| Formula | Space group | Functional | Result | expt. |
|---|---|---|---|---|
| BaLa4Ti4O15 | P3c1 | HSE06 | calculated direct band gap 4.66 eV; D_calc 6.18 g cm⁻³; ΔE vs. competing phases 29 meV atom⁻¹ | BaLa4Ti4O15 (P-3c1): band gap = 3.85 eV (powder, diffuse reflectance onset) |
| Pb(OH)Br | C2/m | r2SCAN+rVV10 | calculated direct band gap 2.97 eV | - |
| Ba2ZnTeO6 | Fm-3m | r2SCANh | calculated direct band gap 2.58 eV; calculated energy gap including spin-orbit interaction 2.58 eV; D_calc 6.98 g cm⁻³; ΔE vs. competing phases -47 meV atom⁻¹ | Ba2ZnTeO6 (12-layer polytype, R-3m): band gap = 3.52 eV (powder, UV-visible absorption) |
| La2GaN3 | C2/c | HSE06 | calculated direct band gap 2.79 eV | - |
| Sr3V2O8 | R-3m | HSE06 | calculated direct band gap 5.58 eV; D_calc 4.46 g cm⁻³; ΔE vs. competing phases -70 meV atom⁻¹ | optical gap = 3.85 eV (rhombohedral, fundamental absorption boundary, optical absorption) |
| Zn4SeS3 | P-43m | HSE06 | calculated direct band gap 3.08 eV | - |
| AlSiP3 | Pnma | r2SCANh | calculated direct band gap 1.98 eV; D_calc 2.78 g cm⁻³; ΔE vs. competing phases 13 meV atom⁻¹ | - |
| Magnéli phase tetravanadium heptoxide | - | r2SCANh | calculated direct band gap 1.07 eV; D_calc 4.75 g cm⁻³; ΔE vs. competing phases -2 meV atom⁻¹ | band gap = 0.15 eV |
| LiNbO3-type magnesium metastannate | - | HSE06 | calculated direct band gap 4.26 eV | - |
| Rb2CdO2 | Pbcn | HSE06 | calculated direct band gap 2.76 eV; calculated energy gap including spin-orbit interaction 2.75 eV | - |
| Cs2TlRuF6 | Fm-3m | HSE06 | calculated direct band gap 2.70 eV | - |
| Cu2Ga2Te3S | C2 | HSE06 | calculated direct band gap 1.48 eV | - |
| GaS2 | P-1 | HSE06 | calculated direct band gap 2.15 eV; D_calc 2.78 g cm⁻³; ΔE vs. competing phases 102 meV atom⁻¹ | - |
| lanthanum zirconate | Fd-3m | r2SCANh | calculated direct band gap 5.45 eV; calculated energy gap including spin-orbit interaction 5.42 eV; D_calc 6.04 g cm⁻³; ΔE vs. competing phases -60 meV atom⁻¹ | density = 6.05 g/cm³ (pyrochlore, ceramic, theoretical X-ray density, XRD lattice constant) |
| Cu2CdSnSe2S2 | C2 | HSE06 | calculated direct band gap 0.95 eV; D_calc 5.21 g cm⁻³; ΔE vs. competing phases 3 meV atom⁻¹ | - |
| CuMg2InS4 | I-42m | HSE06 | calculated direct band gap 2.41 eV | - |
| orthorhombic dicalcium stannide | - | HSE06 | calculated direct band gap 0.44 eV; D_calc 3.41 g cm⁻³; ΔE vs. competing phases -58 meV atom⁻¹ | band gap = 0.9 eV (298 K, from conductivity slope or optical absorption edge, not stated which), density = 3.47 g/cm³ (single crystal, 273 K) |
| CdInSbSe | R3m | r2SCAN+rVV10 | calculated direct band gap 0.09 eV | - |
| CdTi2O5 | Cmcm | r2SCAN | calculated direct band gap 3.40 eV; calculated energy gap including spin-orbit interaction 3.40 eV | - |
| K2Cd2Si2O7 | C2221 | PBE0 | calculated direct band gap 5.18 eV; calculated energy gap including spin-orbit interaction 5.04 eV; D_calc 3.88 g cm⁻³; ΔE vs. competing phases -2 meV atom⁻¹ | - |
| K2CuP | Cmcm | HSE06 | calculated direct band gap 2.01 eV; D_calc 2.69 g cm⁻³; ΔE vs. competing phases -26 meV atom⁻¹ | - |
| barium gallate | P63 | HSE06 | calculated direct band gap 4.84 eV | - |
| chalcopyrite BeSnAs2 | I-42d | r2SCAN+rVV10 | calculated direct band gap 1.15 eV | - |
| beta-Y2Si2O7 | C2/m | r2SCAN | calculated direct band gap 5.45 eV | - |
| tin niobate | C2/c | HSE06 | calculated direct band gap 2.63 eV; calculated energy gap including spin-orbit interaction 2.50 eV | optical gap = 2.3 eV (powder, diffuse reflectance) |
| MnSnF6 | R-3 | HSE06 | calculated direct band gap 3.96 eV; calculated energy gap including spin-orbit interaction 3.96 eV | - |
| Ca2LaAuF8 | I4/mmm | HSE06 | calculated direct band gap 3.91 eV | - |
| AgCd2GaO4 | I-42m | HSE06 | calculated direct band gap 1.24 eV | - |
| As2TeS2 | C2/m | HSE06 | calculated direct band gap 1.55 eV | - |
| CrGeSe3 | R-3 | HSE06 | calculated direct band gap 1.91 eV | - |
| Li2BaMnV2O8 | P-3 | r2SCAN+U | calculated direct band gap 2.71 eV; calculated energy gap including spin-orbit interaction 2.71 eV | - |
| Tl2Cu2SnS4 | Ibam | HSE06 | calculated direct band gap 1.55 eV | - |